* SnSeO$_5$ (C2/c, no. 15): DFT (PBEsol) volume per atom 14.4 Å³/atom
* ScV$_2$B$_6$ (scandium vanadium boride) (P6/mmm, no. 191): DFT (r2SCAN) volume per atom 8.4 Å³/atom
* AlGa$_2$NiRu$_2$Hf$_3$ (Amm2, no. 38): PET-OMat-S (machine-learned potential) volume per atom 16.4 Å³/atom
* intermetallic Y$_4$Ag$_3$Zn (P4/mmm, no. 123): PET-OMat-S (machine-learned potential) volume per atom 23.8 Å³/atom
* TaS$_2$ (tantalum sulfide) (R$\bar{3}$m, no. 166): rVV10 volume per atom 20.4 Å³/atom; vs observed: TaS2 (Fmm2): volume = 35.06 Å³/atom (diffraction)
* intermetallic BaAg$_2$In$_2$ (P4/nmm, no. 129): DFT (PBEsol) volume per atom 26.0 Å³/atom
* TaTi$_2$Si$_4$Ge$_2$ (C2, no. 5): r²SCAN+D3(BJ) volume per atom 14.4 Å³/atom
* CuAgTeO (P4/nmm, no. 129): DFT (PBEsol) volume per atom 18.5 Å³/atom
* ZrTiSn2Te8 (Cm): rev-vdW-DF2 volume per atom 30.8 Å³/atom
* Zr$_2$NaAsTe$_2$ (R$\bar{3}$m, no. 166): DFT (PBEsol) volume per atom 24.5 Å³/atom
* HfNiSi$_2$ (hafnium nickel silicide) (P4/nmm, no. 129): PET-OMat-S (machine-learned potential) volume per atom 14.9 Å³/atom
* LaBaNO (R3m, no. 160): DFT (r2SCAN) volume per atom 19.9 Å³/atom
* intermetallic HfTiNb$_4$Ga$_6$ (C2/m, no. 12): DFT (r2SCAN) volume per atom 16.5 Å³/atom
* intermetallic BaMg (Pmma, no. 51): hybrid DFT (HSE06) volume per atom 42.4 Å³/atom
* Rb3Tl3Cl2Br4 (Cm): PET-OMat-S (machine-learned potential) volume per atom 39.2 Å³/atom
* ZnMg$_2$SSe$_2$ (Cmc2$_1$, no. 36): hybrid DFT (HSE06) volume per atom 24.0 Å³/atom